Calculated properties

revPBE+D3 run on delta-Y2S3 (space group P21/m) finished: atomic volume = 22.9 Å3/atom [experiment: volume 23.57 Å³/atom (293 K, diffraction)]
r2SCAN+U run on lithiophilite (LMP) finished: lattice parameter a = 10.440 Å, lattice parameter b = 6.105 Å, length of lattice vector c = 4.728 Å [experiment: a = 10.419, b = 6.088, c = 4.73 Å (150 K, four-circle X-ray diffraction, on the paper's own axes)]
SCAN run on hexagonal SnMn₃ (space group #194) finished: ΔH_f = -0.02 eV/atom
LAK run on cubic uranium trisilicide (space group #221) finished: U spin magnetic moment m_s = 1.37 μB